* Sn3PtS7Se [R3m]: PBE (remark: doubtful) conduction-band effective mass 0.52 m0
* Al1 Ga1 P2 [P4̄m2], under uniaxial strain of +1.5% in the [001] direction, other dimensions fixed: PBEsol static ε_r 11.8
* LaScSe3 [P3m1]: r2SCAN reciprocal of the direction-averaged inverse hole effective mass 0.509 m0
* B2 Ni13 Y3 [P6/mmm], under an applied pressure of 3 GPa: PBEsol a-axis length 4.845 angstrom, c lattice constant 10.73 angstrom, mass density 8.000 g cm⁻³, mean nearest-neighbour distance 2.291 angstrom, distance from yttrium to the closest atom in its first coordination shell 2.797 angstrom, maximum first-shell Y–neighbour separation r_max 3.187 angstrom; vs measured: B2 Ni13 Y3 (P6/mmm) at ambient pressure: a = 4.958 Å (298 K)
* Rb2IBr [P4/mmm]: PBE E_form -1.68 eV/atom
* Ba1 Ca1 Cd2 O4 [P4/mmm]: PBE volume 16.7 Å³ per atom
* CuAu-I AlGaAs₂: GFN1-xTB (tight binding) wavenumber of the lowest-lying optical phonon at the Brillouin zone centre (negative if imaginary) 57.49 cm^-1
* O6 Pb1 Sn1 Ti1 Zr1 [Imm2], +2.4% (001) biaxial strain: PET-OMAD-S (machine-learned potential) volume 13.6 Å³ per atom
* Al1 Ir4 Zr1 [F4̄3m]: SevenNet-l3i5 (machine-learned potential) Voigt–Reuss–Hill shear modulus 55.79 GPa, modulus of elasticity (Hill average) 156.5 GPa, elastic stiffness constant C11 303.5 GPa, elastic stiffness constant C12 250.5 GPa, elastic stiffness constant C44 91.34 GPa
* NiCuAl2 [P4/mmm]: r2SCAN volume 12.3 Å³ per atom
* Sc1 Si2 Sn2 Sr1 [Amm2], -1.5% (001) biaxial strain, out-of-plane dimension fixed: PET-OMat-S (machine-learned potential) total energy per atom referenced to zero strain 4.628 meV atom⁻¹, half-trace of the in-plane stress tensor (compression negative) -2.130 GPa
* Cu1 Mn1 P1 [Pnma]: LDA spin polarization near the Fermi level -32.54 %, largest local spin magnetic moment μ_spin 1.115 μ_B
* Br2 N2 Sr2 Ti1 [I4/mmm], under an applied pressure of 20 GPa: PBEsol volume 15.8 Å³ per atom
* KRb3Ni2O4 [Amm2], -2.4% biaxial strain in the (001) plane: HSE06 theoretical bandgap energy 3.74 eV
* Ba2SbNbO6 [P4/mmm]: rSCAN (remark: doubtful) density of states within about 0.2 eV of the Fermi energy 0.134 states/eV per atom
* MgAl2HfO6 [P4/mmm]: PBEsol theoretical bandgap energy 2.13 eV
* β-lithium orthoarsenate, under uniaxial strain of +1.2% in the [001] direction: SCAN theoretical bandgap energy 4.71 eV
* TaNb3C2N2 [Pmm2]: TPSS (remark: doubtful: the k-mesh, or the interpolation on it, may be too coarse) density of states within about 0.2 eV of the Fermi energy 0.451 states/eV per atom
* ZrTiSi4 [Amm2], +2.4% biaxial strain in the (001) plane, other dimensions held: SevenNet-0 (machine-learned potential) total energy per atom referenced to zero strain 17.78 meV atom⁻¹, half-trace of the in-plane stress tensor (compression negative) 7.156 GPa
* low cristobalite (silicon(IV) oxide): MACE-MPA-0 (machine-learned potential) volume 15.5 Å³ per atom; vs measured: volume 14.11 Å³/atom (10 K, diffraction)
* Ag2 Co3 Fe3 Ga2 [P4mm], cell parameters taken from Fe₃Rh₂Co₃Ga₂: RPBE net spin moment 1.28 Bohr magnetons per atom
* Heusler LiAg2Sn [Fm-3m]: r2SCAN volume 18.1 Å³ per atom; vs measured: volume 17.90 Å³/atom (293 K, diffraction)
* Ga5 In5 La2 Ni1 [I4̄m2], +0.8% (001) biaxial strain: PBE out-of-plane strain ε_⊥ for the (001) orientation -0.606 %
* cadmium tin diarsenide [R3̄m]: PBE (remark: doubtful: it includes the strain energy of another functional's geometry) ΔE relative to I4̄2d 142.0 meV atom⁻¹
* Cd1 Hg1 S1 Te1 [P3m1], under uniaxial strain of +0.5% in the [0001] direction: PBE total energy per atom referenced to zero strain 0.105 meV atom⁻¹, uniaxial stress σ (positive in tension) 0.273 GPa
* Al1 Ga5 P6 [C222], -2.4% (001) biaxial strain: PET-OMAD-S (machine-learned potential) volume 19.7 Å³ per atom
* Al2 Mg1 O6 Zr1 [P4/mmm]: PW91 (remark: doubtful) reciprocal of the direction-averaged inverse hole effective mass 1.727 m0
* Al1 O6 Pb2 Ta1 [P4/mmm]: LDA elastic stiffness constant C13 124.7 GPa, elastic stiffness constant C33 328.5 GPa, elastic stiffness constant C44 112.3 GPa, Hill-averaged Poisson ratio 0.261, longitudinal wave velocity of the polycrystalline aggregate 5.988 km/s, shear sound speed (polycrystalline) 3.406 km/s
* Cd1 S5 Zn4 [R3m]: PBEsol (remark: without LO-TO splitting) highest-frequency Γ mode without LO–TO splitting 344 cm^-1
* Al4SbAs3 [P-43m]: PBEsol elastic stiffness constant C44 46.37 GPa
* zirconium(IV) silicate [Cmmm]: rigid-ion Morse (force field) (remark: doubtful: it relaxed to a cell whose proportions differ from the given one's by over 8%) Voigt–Reuss–Hill shear modulus 117.4 GPa, modulus of elasticity (Hill average) 309.8 GPa; vs measured: ZrSiO4 (zircon, I41/amd): shear modulus 108.92 GPa (single crystal, 298 K, Hill average from single-crystal elastic constants, ultrasonic pulse), Young's modulus 226 GPa (ceramic, 293 K, sintered thin rods)
* Co1 Fe1 Si4 [R3̄m], +1.2% (0001) biaxial strain: PBEsol a-axis length 3.825 angstrom, c lattice constant 18.27 angstrom, mass density 4.887 g cm⁻³, mean nearest-neighbour distance 2.315 angstrom, distance from silicon to the closest atom in its first coordination shell 2.314 angstrom, maximum first-shell Si–neighbour separation r_max 2.326 angstrom